Computed values

When Mo4Na2O13 (No. 2) is calculated with r²SCAN, the cell volume per atom is 13.8 Å³ per atom.
When ZrThSc3CN4 (No. 8) is calculated with r²SCAN, the cell volume per atom is 13.2 Å³ per atom.
When Ca2SF2 (No. 164) is calculated with r²SCAN, the cell volume per atom is 17.3 Å³ per atom.
We ran r²SCAN on BaNiIr (Imma) and found that its cell volume per atom is 19.2 Å³ per atom.
We ran r²SCAN on Al2ZnAs2Te (No. 20) and found that its cell volume per atom is 24.7 Å³ per atom.
When Sn2ClF5 (P1) is calculated with optB86b-vdW, the cell volume per atom is 17.4 Å³ per atom.
When NaWO3 (R-3c) is calculated with r²SCAN, the cell volume per atom is 11.5 Å³ per atom. In experiments on NaWO3 (Pm-3m), the volume is 11.41 Å³/atom (diffraction).
When GeSiTe2 (P63mc) is calculated with r²SCAN, the cell volume per atom is 28.4 Å³ per atom.